Calculated properties

HfSi3C4 in P3m1 by MACE-MPA-0 (machine-learned potential) => elastic constant C11 318.2 GPa, elastic constant C12 121.6 GPa, elastic constant C13 111.9 GPa, elastic constant C33 329.0 GPa, elastic constant C44 -28.16 GPa
HfWN in Cmmm by GGA-PBE => formation energy -0.65 eV/atom
ordered Sn₀.₇₅Si₀.₂₅C in P-43m, (001) biaxial strain, ε = +1.5% by GGA-PBE => calculated smallest direct gap 1.514 eV
FeSe, sheet, +1% biaxial strain in its plane by GGA-PBEsol (remark: doubtful) => mean distance to the nearest neighbour 2.287 Å, height between the outermost atoms 2.744 Å, shortest distance from Fe to its first shell of neighbours 2.287 Å, longest distance from Fe to its first shell of neighbours 2.588 Å
Al₂Cu in P4/mmm by EAM (force field) => volume 17.3 Å³/atom [experiment: Al2Cu (I4/mcm): volume 14.96 Å³/atom (diffraction)]
Ca2TiGeO6 in R3 by PBEsol+U (remark: doubtful) => electron effective mass 1.22 m_e
SiGa in I-4m2 by WC => density of states within about 0.2 eV of the Fermi level 0.428 states/eV per atom, mean Fermi velocity 11.70 10⁵ m/s
WSn₃STe₇ in Pm by r2SCAN+rVV10 => volume 30.4 Å³/atom
WGe₂SiO₈ in Cmm2 by DFT-LDA => density 7.147 g/cm³, mean distance to the nearest neighbour 1.834 Å, lattice constant a 6.123 Å, lattice constant b 6.211 Å, lattice constant c 5.928 Å, mean distance from the W site to its 6 nearest neighbours 1.952 Å
wurtzite GaP in P6₃mc by GGA-PBE => elastic constant C33 174.4 GPa, elastic constant C44 41.74 GPa
ZrVS₄ in P-6m2 by vdW-DF (remark: doubtful) => density of states within about 0.2 eV of the Fermi level 0.139 states/eV per atom, spin polarisation near the Fermi level 60.64 %
RbZn4As3 in P4/mmm, +0.8% uniaxial strain along [110] by GGA-PBEsol => volume 21.8 Å³/atom [experiment: unstrained RbZn4As3 (P4/mmm): volume 22.52 Å³/atom (200 K, diffraction)]
BaAl₂HfO₆ in R32 by GGA-PBEsol => density 7.170 g/cm³, mean distance to the nearest neighbour 1.993 Å, lattice constant a 5.340 Å, lattice constant c 13.11 Å, mean distance from the Hf site to its 3 nearest neighbours 2.046 Å
ordered BiSbS₁.₅Te₁.₅ in R3m, ε_biax = +3% in the (001) plane, all other strains zero by PBE+D3(BJ) (remark: doubtful: the k-points may have missed a band edge, or a crossing of bands) => electron effective mass 0.56 m_e
InAlNSb in P3m1 by GGA-PBE (remark: without LO-TO splitting) => highest zone-center phonon 634 cm-1
Sc₃GaH₁₂ in R-3m by SevenNet-0 (machine-learned potential) => lowest optical phonon at the zone centre (negative if imaginary) -175.6 cm⁻¹
ordered Ta₀.₅Nb₀.₅C in Imm2 by GGA-PBE => volume 11.5 Å³/atom
Nb₂HfCN₂ in I4/mmm by SCAN (remark: doubtful: it includes the strain energy of another functional's geometry) => formation energy -1.18 eV/atom
HfZrNiSi₂ in I-4m2 by GGA-PBEsol => density of states within about 0.2 eV of the Fermi level 0.854 states/eV per atom
V₂Fe₂O₃F₉ in P1 by PBE+U => volume 14.0 Å³/atom
InCuO in C2/c by SCAN (remark: doubtful: the average over energy may be far from the value at the Fermi level itself, and can even change the other way) => density of states within about 0.4 eV of the Fermi level 0.181 states/eV per atom
HfSnO₄ in I4₁/a by revPBE => volume 11.9 Å³/atom
ordered Sn₀.₁Si₀.₄Ge₀.₅ in Imm2, (001) biaxial strain, ε = +1% by GFN1-xTB (tight binding) => calculated band gap 0.15 eV
cubic Mo₄GaSe₈, (001) biaxial strain, ε = +1.6% by GGA-PBEsol => energy relative to the unstrained cell 3.897 meV/atom, mean in-plane stress, positive in tension 2.053 GPa
ordered Sn₀.₀₆₂₅Ge₀.₀₆₂₅Si₀.₈₇₅ in P-4m2 by GGA-PBEsol => volume 21.0 Å³/atom
zinc-blende GaN in F-43m by PBE+D3(BJ) => calculated smallest direct gap 1.566 eV [experiment: band gap 3.3 eV (zincblende, 0 K)]
HfTi3Si4 in Pmmm by GGA-PBEsol => longest distance from Si to its first shell of neighbours 2.893 Å
marcasite-type RuAs₂ in Pnnm by GW (G0W0@PBEsol) => calculated band gap 0.78 eV [experiment: optical gap 0.8 eV (powder, 295 K, approximate, diffuse reflectance)]
hexagonal perovskite RbNiCl₃, uniaxially strained by +1% along [0001] by r²SCAN => magnetic moment 0.40 μB/atom
ZrCr₄N₅ in I4/mmm by DFT-LDA => formation energy -0.87 eV/atom
HfWO₅ in Pmc2₁ by SevenNet-0 (machine-learned potential) => shear modulus (Hill average) 24.67 GPa, Young's modulus (Hill average) 54.94 GPa, Poisson's ratio (Hill average) 0.114, longitudinal speed of sound in a polycrystal 3.281 km/s, transverse speed of sound in a polycrystal 2.166 km/s, elastic Debye temperature 260.2 K
RbInTe₂ in I4/mcm by GGA-PBE => calculated smallest direct gap 1.366 eV